| Compound | Symmetry | Case | experiment | Functional | Result |
|---|---|---|---|---|---|
| sodium silver aluminum oxide (Na2AgAl3O6) | C2/c, #15 | - | - | r2SCAN+D3(BJ) | calculated band gap 2.82 eV |
| NiSi2 | P4/mmm | - | NiSi2 (Fm-3m): density 4.86 g/cm³ | DFT-PBEsol | ρ_calc 4.913 g/cm^3; mean nearest-neighbour (NN) spacing 2.361 Å; cell length a 2.735 Å; c 5.190 Å; average distance from the Ni site to its 8 nearest neighbors 2.402 Å |
| TiSiC2 | P63mc | -3% biaxial strain in the (0001) plane | - | PET-MAD-S 1.6 (machine-learned potential) | frequency of the lowest Γ-point optical mode (negative values denote imaginary frequencies) 111.2 cm-1 |
| L21 SnCuRh2 | - | - | - | DFT-PBE | enthalpy of formation -0.33 eV per atom |
| GeS | R3m | - | GeS (Pnma): volume 20.48 Å³/atom (diffraction) | PET-OMat-S (machine-learned potential) | atomic volume 21.1 Å^3/atom |
| MgAs2O5 | Cmcm, #63 | - | - | SCAN | calculated band gap 0.00 eV |
| scandium gallium yttrium nitride (ScGa2Y3N6) | C2/m, #12 | - | - | DFT-r2SCAN | orientationally averaged effective hole mass (harmonic average) 0.495 m_0 |
| marcasite-type RuAs2 | Pnnm, #58 | -1.5% uniaxial strain along [010] | - | DFT-r2SCAN | orientationally averaged effective hole mass (harmonic average) 0.212 m_0; total energy per atom referenced to zero strain 4.471 meV per atom; uniaxial stress (+ tensile, − compressive) -5.715 GPa |